DFT results

At the DFT-r2SCAN level, ordered BeGe₀.₅Si₀.₅N₂ (space group I4̄) shows a bulk modulus of 223 GPa. At the r2SCANh level, SrFeO₄ (space group P2₁/c) shows a largest atomic moment of 1.36 μB, a magnetisation of 0.00 T and a lead of parallel spins over the best other order of -3 meV per magnetic atom. At the DFT-r2SCAN level, Tb₂ScNi₂ (space group R3̄) shows a bulk modulus of 68 GPa. At the DD-r2SCANH with spin-orbit coupling level, BaPb₂TeSe₂ (space group P3̄m1) shows an excess of the least direct gap over the band gap by DD-r2SCANH of 0.00 eV. At the DFT-r2SCAN level, a neutral vacant carbon site (Vac_C) in HfTaC₂ (space group Fd3̄m) shows a change of the net moment by a vacancy of 0.00 μB. According to DFT-r2SCAN, CsTa₁₄Si₁₄N₃₅ (space group P6̄) has a shear modulus of 47 GPa and a Young's modulus of 120 GPa. At the DFT-r2SCAN level, Pd₆Zn₂B (space group Fm3̄m) shows a bulk modulus of 169 GPa. At the r2SCAN+rVV10 level, K₂Zn₁₃Te₁₄ (space group Cmm2) shows an elongation of the equilibrium shape of 1.28, a flatness of the equilibrium shape of 1.78, a share of the equilibrium shape on its main form of face of 47 %, a mean surface energy of the equilibrium shape of 0.31 J/m², a formation energy of a 5 nm particle of -0.474 eV per atom and a sphericity of the equilibrium shape of 0.83. At the DFT-r2SCAN level, V₅B₆ (space group Cmmm) shows a density of 5.59 g/cm³, an energy above competing phases of 4 meV/atom, a cohesive energy of 6.39 eV/atom and a states at Fermi level of 0.34 per eV per atom. At the DFT-r2SCAN level, Sc2TiO5 (space group Cmcm) shows a net moment of 0.00 μB per atom. At the DFT-HSE06 level, Cs4Ge4Ta2O15 (space group R-3m) shows a theoretical least direct gap of 4.85 eV. At the DFT-r2SCAN level, the (112) facet of YRhO₃ (space group Pnma) (on: cation) (remark: with the H2O split) shows an adsorption energy of H2O on a metal or metalloid ion of -2.66 eV and an adsorption energy of H2O on a metal or metalloid ion less that of NH3 of -0.74 eV. According to r2SCAN+rVV10, AgCu₉Be₅Si₅Te₂₀ (space group I4̄) has a shear modulus of 32 GPa. At the r2SCANh level, CsCa₈Ga₉Ta₂Si₆TeO₄₂ (space group C2) shows a volume of 12.6 Å³ per atom. According to DFT-r2SCAN, Ta6Ni9Pt2CuCd2 (space group P4mm) has a shear modulus of 49 GPa and a Young's modulus of 133 GPa. At the r2SCAN+U with 5 eV on Ti level, the (101) surface of anatase TiO2 (space group I41/amd) (on: cation, u: Ti 5) shows an adsorption energy of H2O on a metal or metalloid ion of -0.98 eV, an adsorption energy of NH3 on a metal or metalloid ion of -1.18 eV and an adsorption energy of H2O on a metal or metalloid ion less that of NH3 of 0.20 eV. According to r2SCAN+U, Ba2AgWO6 (space group I4/m) has an energy of formation of -2.35 eV per atom. According to r2SCAN+rVV10, Sb₂Se₃ (space group P2₁/c) has a bulk modulus of 20 GPa. In experiments on Sb2Se3 (Pnma), the bulk modulus is 32.7 GPa (powder, pressure-volume equation of state). At the r2SCAN+rVV10 level, the (011) surface of PdF4 (space group Fdd2) (remark: may be polar) shows a surface energy of 0.54 J/m². According to DFT-r2SCAN, the (101) facet of Zr₂Ta₂C₃ (space group C2/m) has a surface energy of 2.27 J/m². According to DFT-HSE06, Mg2GeO4 (space group Pnma) has a theoretical least direct gap of 5.50 eV, a density of 4.03 g/cm³ and an energy above competing phases of 12 meV/atom. Experiment gives Mg2GeO4 (Pnma) a density of 4.04 g/cm³ (olivine). Experiment gives Mg2GeO4 (spinel, Fd-3m) an optical gap of 5.1 eV (film, spectroscopic ellipsometry). At the r2SCAN+U level, BaCu2O4 (space group P4/mnc) shows a shear modulus of 25 GPa and a Young's modulus of 67 GPa. According to DFT-HSE06, YBiFeCrO₆ (space group Pc) has a theoretical least direct gap of 2.73 eV, a density of 7.31 g/cm³ and an energy above competing phases of 42 meV/atom. At the DFT-r2SCAN level, NaSr₄SnSe₂S₂ (space group P4̄2m) shows a shear modulus of 25 GPa and a Young's modulus of 63 GPa.